Computed values

| Formula | Space group | Case | Theory | Remark | Highest phonon wavenumber at q = 0 (without LO–TO splitting) [cm^-1] | lab value |
|---|---|---|---|---|---|---|
| WC-type NbN | - | -0.75% biaxial strain in the (11-20) plane | GGA-PBE | without LO-TO splitting | 538 | - |
| alpha-NiS | P63/mmc | +2% uniaxial strain along [1-100], other dimensions held | LDA | without LO-TO splitting | 300 | unstrained NiS (R3m): highest zone-centre phonon 370 cm⁻¹ (Raman) |
| hexagonal-diamond Ge | P63/mmc | +0.5% uniaxial strain along [11-20] | PET-MAD-S 1.6 (machine-learned potential) | without LO-TO splitting | 290 | unstrained Ge (4-layer polytype, P63/mmc): highest zone-centre phonon 299 cm⁻¹ (powder, Raman) |
| omega-phase Ti | - | - | GFN1-xTB (tight binding) | without LO-TO splitting | 279 | - |
| beta-tridymite SiO2 | P63/mmc | - | PET-OMAD-S (machine-learned potential) | without LO-TO splitting | 1238 | SiO2 (P42/mnm): highest zone-centre phonon 966.2 cm⁻¹ (Raman) |
| WMo3S6Se2 | Pmm2 | - | PET-MAD-S 1.6+D3(BJ) (machine-learned potential) | without LO-TO splitting | 431 | - |
| diamond (C) | - | -3% uniaxial strain along [001], other dimensions held | MACE-MPA-0 (machine-learned potential) | without LO-TO splitting | 1225 | unstrained C (diamond, Fd-3m): highest zone-centre phonon 1332 cm⁻¹ (single crystal, Raman) |
| HgZn3S4 | Pm | +2% biaxial strain in the (010) plane | r²SCAN | without LO-TO splitting | 329 | - |
| cubic Ba2BiTaO6 | Fm-3m | - | GGA-PBE | without LO-TO splitting | 777 | - |
| CaF2-type NiSi2 | - | -1.5% uniaxial strain along [001] | PET-MAD-S 1.6 (machine-learned potential) | without LO-TO splitting | 354 | - |
| GeSnO4 | Cmmm | +1.5% uniaxial strain along [010] | rigid-ion Morse (force field) | without LO-TO splitting | 902 | - |
| Ge3Si | P-6m2 | - | GGA-PBEsol | without LO-TO splitting | 400 | - |
| CaMg2As2 | P-3m1 | +1.6% biaxial strain in the (0001) plane, other dimensions held | PET-OMat-S+D3(BJ) (machine-learned potential) | without LO-TO splitting | 273 | - |
| TaSbO5 | I4mm | - | GGA-PBE | without LO-TO splitting | 944 | - |
| RbKLa2S4 | C2/m | - | PET-OMat-S+D3(BJ) (machine-learned potential) | without LO-TO splitting | 253 | - |
| Sn2GeSi | P-4m2 | +1% biaxial strain in the (001) plane | GFN1-xTB (tight binding) | without LO-TO splitting | 338 | - |